First-principles data

1. ordered In0.5Ga0.5S0.25Se0.75 (P3m1, no. 156), Br replacing S, site fraction 1/4: vdW-DF-cx (remark: doubtful: the moment doesn't fit the electron count, so bands are partly filled on this k-mesh) net spin moment of the cell 0.666 μB, largest spin moment on one atom 0.099 μB
2. ferroelectric LiNbO3 (R3c), (11-20) surface, 10.1 Å film: LDA electron affinity 4.2 eV; vs experiment: LiNbO3 (R3c): electron affinity 1.5 eV
3. Ta2Nb4AsP5 (Cm, no. 8): PBE0 (remark: doubtful) calculated widest gap near the Fermi level 0.652 eV, calculated gap between filled and empty levels 0.652 eV
4. InGa7N8 (P3m1): LDA lattice constant a 3.194 Å, lattice constant c 20.94 Å
5. SnGeSi(100) (C2/m, no. 12), 12.4 Å layer with hydrogen surface passivation: PBE electron affinity 3.9 eV
6. Ir2P (Fm-3m): MS2 density of states within about 0.4 eV of the Fermi level 0.343 states/eV per atom
7. C54-titanium disilicide: PBEsol density of states within about 0.2 eV of the Fermi level 0.354 states/eV per atom
8. Sn3SiO8 (Immm), neutral Sn vacancy (site 2 of 2), 36-atom cell: WC net spin moment of the cell 3.936 μB, largest spin moment on one atom 0.668 μB
9. hafnium nitride (P63/mmc, no. 194): PBE (remark: doubtful: it includes the strain energy of another functional's geometry) formation energy -1.9 eV per atom; vs experiment: HfN (cubic, Fm-3m): formation enthalpy -88.24 kcal/mol
10. 1T-nickel ditelluride (P-3m1, no. 164): WC (remark: doubtful: it includes the strain energy of another functional's geometry) formation energy -0.1 eV per atom; vs experiment: formation enthalpy -21 kcal/mol (298 K)
11. AgO4I(100) (I-42m, no. 121), 5.2 Å thick film: HSE06 electron affinity 5.6 eV
12. tin disulfide(001) (Fd-3m, no. 227), 7.8 Å thick film: HSE06@PBE electron affinity 4.7 eV; vs experiment: SnS2 (2H polytype, hexagonal layered, P-3m1): electron affinity 4.16 eV (single crystal, (001) face, 300 K, IPES and XPS secondary electron cut-off)
13. half-Heusler NiMnSb(110), 4.1 Å thick film: PBEsol calculated band gap 0.0 eV; vs experiment: bulk NiMnSb (C1_b half-Heusler, F-43m): band gap 0 eV (metallic, no gap)
14. hafnium diselenide, P replacing Se in a sheet, with 7.14% phosphorus and -0.8% equibiaxial strain in the sheet plane: PBEsol height between the outermost atoms 3.201 Å, mean distance from the doped site to its 3 nearest neighbours 2.517 Å, change in area per atom 0.000 %
15. LiBeAs(100) (P4/nmm, no. 129), 5.6 Å thick film: HSE06@PBE calculated band gap 1.1 eV
16. W2Se3S (Cm): r2SCAN+D3(BJ) calculated band gap 1.1 eV